At the r2SCAN level, Si₂B₇P₇ (space group R3m) shows a shear modulus G of 146 GPa and a modulus of elasticity in tension of 332 GPa. At the r2SCAN level, CeSbNTe₂ (space group R3̄m) shows a shear modulus G of 17 GPa and a modulus of elasticity in tension of 43 GPa. According to r2SCAN, CuHgCdInTe₄ (space group I4̄) has a shear modulus G of 17 GPa and a modulus of elasticity in tension of 46 GPa. At the r2SCAN level, LaSm₂Th₄N₇ (space group R3̄m) shows a shear modulus G of 92 GPa and a modulus of elasticity in tension of 232 GPa. According to r2SCAN+D4, TiTa₂B₃ (space group Cmcm) has a shear modulus G of 222 GPa and a modulus of elasticity in tension of 527 GPa. At the r2SCAN+rVV10 level, AgInSnSe₄ (space group I4̄) shows a shear modulus G of 14 GPa and a modulus of elasticity in tension of 38 GPa. At the r2SCAN+rVV10 level, AlSb (space group Cm) shows a shear modulus G of 26 GPa and a modulus of elasticity in tension of 66 GPa. As measured, AlSb (F-43m) has a shear modulus of 31.9 GPa and a Young's modulus of 83 GPa (polycrystal, 298 K). At the r2SCAN level, Sc₂TiB₄N (space group R3m) shows a shear modulus G of 211 GPa and a modulus of elasticity in tension of 479 GPa.